Calculations on the (100) facet of Pd3 Pt4 Ru1 (space group I4/mmm, No. 139) (5.8 Å thick) with GGA-PBEsol yield a calculated energy gap of 0.00 eV.
Calculations on the (11-20) surface of CePdSb (space group P63/mmc) (9.1 Å film) with PET-OMat-S (machine-learned potential) yield a surface energy of 0.85 J m⁻².
Calculations on Ge2 Si1 Y6 Zn3 (space group C2/m, No. 12) with PET-OMat-S (machine-learned potential) yield a bulk modulus of 67 GPa.
With r²SCAN, we obtain for WRu2Zn (space group Fm-3m) an enthalpy of formation of -0.18 eV per atom.
With PBE0, we obtain for the point defect Zn_Sb in Cs3 Sb1 Te3 (space group R3m, No. 160) (1 of 4 replaced) a calculated largest energy gap near the Fermi level of 1.805 eV, a net spin magnetic moment per cell of 1 μB and a maximum atom-resolved spin moment of 0.171 μB.
Calculations on L21 YAg2In with r²SCAN yield a volume of 21.0 Å^3/atom. In the lab, it shows a volume of 20.66 Å³/atom (diffraction).
With GGA-PBEsol, we obtain for the point defect Ru_Co in Co1 Ga1 Mn1 Ta1 (space group F-43m, No. 216) (1 of 8 replaced) a substitutional energy of -0.03 eV.
With GGA-PBEsol, we obtain for the (010) facet of Au5 Hf1 (space group Cmmm, No. 65) (18.1 Å thick) a DOS near E_F (about ±0.2 eV) of 0.484 states/eV per atom.
With r2SCAN+SOC, we obtain for Ag5 Pd3 (space group Cmmm, No. 65) a DOS near E_F (about ±0.4 eV) of 0.357 states/eV per atom.
Calculations on the point defect Ga_As× (site 2 of 4) in As4 Ga5 In1 P2 (space group Cm, No. 8) (36-site supercell) with HSE yield a calculated largest energy gap near the Fermi level of 0.215 eV, a calculated HOMO-LUMO energy gap ΔE_HL of 0.215 eV and a maximum atom-resolved spin moment of 0.000 μB.
Calculations on the point defect Sn_Al (site 2 of 2) in Al1 In1 O3 (space group R3, No. 146) (1 of 8 replaced) with PET-OMat-S (machine-learned potential) yield a substitutional energy of 4.41 eV.
Calculations on the (010) facet of β-SrHN (9.7 Å thick) with HSE yield a VBM depth below vacuum of 3.24 eV.